Formula, Symmetry, System, Theory, Remark, Result, measured
yttrium scandium gallium nitride (Y₂Sc₃GaN₆), C2/m, -, SCAN, -, "calculated direct gap Eg,dir 0.988 eV", -
CoPt, P4/nmm, "(001) surface, 14.4 Å film", DFT (PBEsol), -, net magnetization 1.1 Bohr magnetons per atom, -
manganese copper germanide (MnCu₅Ge₂), Amm2, -, DFT (PBEsol), not the ground state, net magnetization 0.4 Bohr magnetons per atom, -
YbH₂O₂Cl(010), P2₁/m, 7.0-Å-thick slab, r²SCAN+D3(BJ), 4f levels left out, electron affinity χ 2.2 eV, -
MgVGaO4, Imma, "Ni substituting for V, 1 in 4", HSE06 hybrid DFT, -, total magnetization of the cell 7 Bohr magnetons; largest on-site spin moment 1.849 Bohr magnetons, -
Y-Ag-Cu-In compound YAgCuIn, F4̄3m, "neutral copper on the silver site (Cu_Ag), pure-element reservoirs, 32-atom supercell", r²SCAN+D3(BJ)-ATM, -, defect formation energy 0.0 eV, -
silver mercury sulfide (AgHgS), C2/m, -, mBEEF, doubtful: it relaxed to a cell whose proportions differ from the given one's by over 8%, cell volume per atom 28 Å³ per atom, -
GaAl₃As₂Sb₂(112̄0), P3m1, 4.2-Å-thick slab, DFT (PBEsol), -, ionization energy 5.5 eV, -
Pd4Sn, Fdd2, "(100) surface, 9.6 Å film", HISS, "doubtful: the cells may differ in a second way, such as a distortion that only some of them made, so their differences needn't come from the stated change", average DOS within approximately ±0.2 eV of the Fermi level 0.323 states/eV per atom, -
lithium gallium sulfide (LiGaS₂), I4̄2d, -, HSE06 hybrid DFT, -, calculated bandgap 4.3 eV, "LiGaS2 (orthorhombic Pna21): band gap = 4.15 eV (single crystal, optical absorption)"
sodium lithium cobalt hydride (Na₂LiCoH₆), P3̄m1, "(112̄0) face, 10.0-Å-thick slab", PBEsol+DMFT, -, highest long-lived on-site d-electron moment in the paramagnetic (PM) phase 0.052 Bohr magnetons; max. instantaneous d moment 1.174 Bohr magnetons, -
titanium silicide (TiSi₂), C2/c, "niobium incorporated on the titanium sublattice (Nb_Ti), 1 of 10 replaced", HSE06 hybrid DFT, -, average DOS within approximately ±0.4 eV of the Fermi level 0.231 states/eV per atom, -
Ni-Cu-Al compound NiCu₂Al, I4̄m2, -, EAM (force field), without LO-TO splitting, highest Γ-point phonon frequency 303 cm-1, -
TiNiCuAl, F-43m, -, DFT (PBEsol), -, E_f -0.5 eV atom⁻¹, -
indium gallium aluminum antimonide (InGaAl₃Sb₅), Imm2, "neutral indium on the aluminum site (In_Al) (site 3 of 3), pure-element reservoirs, 50-atom supercell", TM, doubtful: it includes the strain energy of another functional's geometry, defect formation energy 0.0 eV, -
Mg₂Cd₃S₄Se(112̄0), R3m, 8.2-Å-thick slab, DFT-LDA, doubtful: it includes the strain energy of another functional's geometry, specific surface energy 0.6 J/m2, -
BiIn₃Sb₂Te₉, Cm, -, HSE06+D3(BJ), -, "calculated direct gap Eg,dir 0.601 eV", -
strontium germanide (SrGe₂), R3̄m, "tin incorporated on the germanium sublattice (Sn_Ge) (site 1 of 2), 1 of 16 replaced", DFT-LDA, doubtful: it includes the strain energy of another functional's geometry, substitution energy E_sub 0.0 eV, -
Nb₅BGe₃, P6₃/mcm, "neutral vacancy on the niobium sublattice (V_Nb) (17-fold site), 36-atom simulation cell", DFT (PBEsol), -, average DOS within approximately ±0.4 eV of the Fermi level 0.463 states/eV per atom, -
Sc-Ni-Ga-Al compound Sc₃NiGa₂Al₃, P31m, "cadmium incorporated on the gallium sublattice (Cd_Ga), 1 of 6 replaced", r2SCAN meta-GGA, -, unit-cell edge length a 6.666 Å; lattice parameter c 4.036 Å; average nearest-neighbor distance at the 9-coordinate dopant site 2.820 Å; per-atom volume change ΔV/V0 1.506 %, -
Ni-Al-Zn-Ga compound Ni₃AlZn₂Ga, C2/m, -, MACE-MPA-0 (machine-learned potential), -, shear modulus (VRH average) 49.23 GPa; Hill-averaged Young's modulus 130.7 GPa; maximum zone-centre phonon frequency ω_max of the modelled cell 322.5 cm-1; mixing energy relative to Ni₃Zn₃Ga and Ni₃Al₃Ga in the R3̄m structure -2.058 meV/atom; Poisson's ratio νH in the Hill approximation 0.327; aggregate compressional wave velocity VP 5.196 km/s, -
TaMo₂CN₂(112̄0), P6̄m2, 4.3-Å-thick slab, r²SCAN+SOC, -, average DOS within approximately ±0.2 eV of the Fermi level 0.614 states/eV per atom, -
Pd5Te, C2/m, -, optB86b-vdW, -, calculated bandgap 0.0 eV, "Pd5Te (phase not stated): band gap = 0 eV (a metal, no gap)"
Sr-Ca compound Sr₈Ca, I4/mmm, -, HSE06 hybrid DFT, doubtful: it includes the strain energy of another functional's geometry, E_f 0.0 eV atom⁻¹, -
TiCr2, Fd-3m, "Cd substituting for Ti, 1 in 8", r2SCAN meta-GGA, -, unit-cell edge length a 6.824 Å; average nearest-neighbor distance at the 16-coordinate dopant site 2.886 Å; per-atom volume change ΔV/V0 0.727 %, -
CaHOF(100), Pmn2₁, 8.8-Å-thick slab, r2SCAN meta-GGA, -, electron affinity χ 1.0 eV, -
K₃OBr, P4/mbm, -, SevenNet-0 (machine-learned potential), -, cell volume per atom 29 Å³ per atom, -
Hf-Mn-Co compound Hf₂MnCo₃, R3̄m, -, HSE06 hybrid DFT, -, calculated bandgap 0.0 eV, -
Fe-Pt-Pd-Ni compound Fe₃PtPd₂Ni₂, Cm, "neutral vacancy on the nickel sublattice (V_Ni), 32-atom simulation cell", DFT (PBEsol), -, average outward displacement of the defect's nearest neighbors -0.002 Å; largest displacement magnitude among host-lattice atoms 0.057 Å, -
Ti-Co compound Ti₄Co, I4/m, "(100) face, 3.5-Å-thick slab", DFT (PBEsol), -, specific surface energy 2.3 J/m2, -
Ti3MoCo2Ge3, Amm2, -, r²SCAN+rVV10, -, E_f -0.6 eV atom⁻¹, -
SnGe₄C, Cm, "indium incorporated on the germanium sublattice (In_Ge) (next to 1 C), doped with 4.17% indium", HSEsol, -, average DOS within approximately ±0.4 eV of the Fermi level 0.084 states/eV per atom, -